In experiments on Na3Sb (P63/mmc), the band gap is 1.1 eV (hexagonal, Na3As type, n-type). hexagonal Na3Sb (P63/mmc) was studied in PBE+D3(BJ), where its calculated energy gap equals 0.5 eV.
Within GFN1-xTB (tight binding), W$_2$S$_3$Se (P$\bar{3}$m1) (+2.4% biaxial strain in the (0001) plane) is found to have a total energy per atom referenced to zero strain of 13.77 meV/atom and a mean in-plane stress σ$_∥$ (positive = tensile) of 5.047 GPa.
Within MACE-MPA-0 (machine-learned potential), Li$_2$TaNbO$_6$ (P4/m) is found to have a G$_{Hill}$ of 92.70 GPa, a VRH-averaged elastic modulus E of 227.9 GPa, a C$_{11}$ of 223.2 GPa, a C$_{12}$ of 96.18 GPa, a C$_{13}$ of 57.44 GPa and a C$_{33}$ of 423.1 GPa.
BaSrRu$_2$O$_6$ (Amm2) (+1% biaxial strain in the (010) plane) was studied in DFT-PBE, where its volume equals 13 Å3/atom.
In experiments on ZnO (P63mc), the volume is 11.80 Å³/atom (diffraction). Within DFT-PBE, ZnO (P42/mnm) is found to have a volume of 13 Å3/atom.
Within DFT-PBEsol, Mg5AgAuZn5 (Pm) (-1% biaxial strain in the (010) plane) is found to have a total energy per atom referenced to zero strain of 0.657 meV/atom and a mean in-plane stress σ$_∥$ (positive = tensile) of -0.601 GPa.
Within DFT (r2SCAN), Na$_2$LiTlF$_6$ (Fm$\bar{3}$m) is found to have a calculated direct gap E$_g$,dir of 4.142 eV.
Al$_2$Ga$_4$P$_3$As$_3$ (P1) (-3% uniaxial strain along [010]) was studied in DFT-PBEsol, where its calculated direct gap E$_g$,dir equals 1.254 eV.
AuBr (I41/amd) (at 6 GPa) was studied in DFT-PBE, where its electron effective mass equals 0.11 m₀.
Experiment gives TiO2 (I41/amd) a volume of 11.36 Å³/atom (diffraction). Within PET-MAD-S 1.6 (machine-learned potential), anatase (titanium(IV) oxide) is found to have a volume of 11 Å3/atom.
When In (I4/mmm) is measured, the band gap is 0 eV (a metal, no gap). In (I4/mmm) was studied in r2SCAN+D3(BJ), where its calculated energy gap equals 0.0 eV.
BiSi$_2$TaO$_8$ (I$\bar{4}$m2) was studied in DFT-PBE, where its directional harmonic mean hole mass ⟨1/m$_h$*⟩⁻¹ equals 0.594 m₀.
Within DFT-PBE, RuCoCdAl (P4mm) is found to have a calculated energy gap of 0.0 eV.
Hg$_2$SSe (P3m1) (-1% biaxial strain in the (0001) plane) was studied in r2SCANh (remark: doubtful: the k-mesh, or the interpolation on it, may be too coarse), where its calculated energy gap equals 0.2 eV.
Within MACE-MPA-0 (machine-learned potential), Ge$_9$Si$_5$ (R3m) is found to have a volume of 22 Å3/atom.
Within PET-OMat-S (machine-learned potential), ZrTiGe$_2$ (Amm2) (-1.5% uniaxial strain along [100]) is found to have a volume of 18 Å3/atom.